Simulation summary

According to r2SCAN-L, Tl3VS4 [I-43m] has an average volume per atom of 28 Å^3/atom. As measured, it has a volume of 26.41 Å³/atom (diffraction). At the AM05 level, CsMnBr3 [P63/mmc, No. 194] shows a compression modulus of 11 GPa. According to r²SCAN, EuO [Fm-3m] has a compression modulus of 107 GPa. As measured, EuO (Fm-3m) has a bulk modulus of 97 GPa (halite, static compression). At the r2SCAN+D4 level, A15 V3Ge [Pm-3n, No. 223] shows a spin moment at the V site of 0.12 μB. According to BEEF-vdW, SrO2 [I4/mmm, No. 139] has an average volume per atom of 15 Å^3/atom. Experimentally, it has a volume of 13.76 Å³/atom (diffraction). At the revPBE level, olivine-type Mg2GeSe4 shows a formation energy per atom of -0.8 eV atom⁻¹. At the HSE06 level, chalcopyrite-type ZnSiP2 (at the r2SCAN geometry) (remark: on the structure from r²SCAN, of the electrons alone, at long wavelengths) shows a real part of the refractive index of 2.98 and a refractive index anisotropy (Δn) of 0.0133. When it is measured, the refractive index is 3.31 (at 600 nm, in the basal plane, 300 K) and the size of the birefringence is 0.0065 (at 2066 nm, 77 K). At the r2SCAN0 level, FeGa3 [P42/mnm, No. 136] shows a Debye temperature of 462 K. As measured, it has a Debye temperature of 382 K (single crystal, calorimetric, T^3 term of heat capacity below 3 K). According to rev-vdW-DF2, Tm2S3 [Ia-3, No. 206] has a lattice constant a of 12.459 Å. As measured, it has a = 12.449 Å (θ, Mn2O3 type). At the HSE06 level, alpha-Al2O3 [R-3c] shows a formation energy per atom of -3.1 eV atom⁻¹. Experimentally, Al2O3 (R-3c) has a formation enthalpy of -1675.3 kJ/mol (α-corundum, 298 K). At the LDA level, CdI2-type GeI2 shows a lattice constant a of 4.146 Å and a c of 6.647 Å. In the lab, it shows a = 4.245 Å (CdI2 type). According to MS2, CdCl2-type NiCl2 has a formation energy per atom of -1.0 eV atom⁻¹. As measured, NiCl2 (R-3m) has a formation enthalpy of -75.5 kcal/mol (298 K). At the r²SCAN level, pyrite-type CoSe2 shows an atomisation energy per atom of 3.59 eV atom⁻¹. According to SCAN, InBr3 [C2/m, No. 12] has a formation energy per atom of -1.0 eV atom⁻¹. In experiments on it, the formation enthalpy is -97.2 kcal/mol (298 K). According to LAK, c-BAs (remark: without LO-TO splitting) has a highest-frequency Γ mode without LO–TO splitting of 701 cm-1. In the lab, it shows a highest zone-centre phonon of 698 cm⁻¹ (zinc blende, single crystal, 294 K, Raman spectroscopy). At the r2SCAN+D3 level, RuO2 [Pa-3] (remark: in its own antiferromagnetic order) shows a magnetic moment of 0.0 μB per atom. At the vdW-DF-cx level, SrB4O7 [Pmn21, No. 31] shows a formation energy per atom of -2.7 eV atom⁻¹. When SrB4O7 (Pmn21) is measured, the formation enthalpy is -3332.6 kJ/mol, or -2.8783 eV/atom (orthorhombic, 298 K). According to r2SCAN+D3, wurtzite CuH has a compression modulus of 127 GPa. In experiments on it, the bulk modulus is 72 GPa (wurtzite, powder, equation of state from earlier experiment). At the BEEF-vdW level, rock-salt AgBr shows a calculated min. direct gap of 2.39 eV. As measured, AgBr (phase not stated) has a smallest direct gap of 4.44 eV (4.2 K, exciton peak plus binding energy, optical absorption). According to AM05, LiLuF4 [I41/a] has a lattice constant a of 5.158 Å and a c of 10.542 Å. Experimentally, it has a = 5.123, c = 10.52 Å (single crystal). At the rev-vdW-DF2 level, cubic Laves phase GdFe2 shows a lattice constant a of 7.219 Å. As measured, it has a = 7.43 Å (MgCu2 type, powder, X-ray diffraction). At the G0W0 from r2SCAN, plus r2SCAN's shift by spin-orbit coupling level, rhombohedral CsGeCl3 [R3m, No. 160] (structure relaxed with r2SCAN+rVV10) shows a calculated energy band gap of 3.3 eV. According to r2SCAN+D3, tetragonal EuVO4 [I41/amd, No. 141] has a magnetic moment of 1.0 μB per atom. At the RPBE level, AlAs (remark: without LO-TO splitting) shows a highest-frequency Γ mode without LO–TO splitting of 340 cm-1. When it is measured, the highest zone-centre phonon is 363 cm⁻¹ (zinc blende, Raman).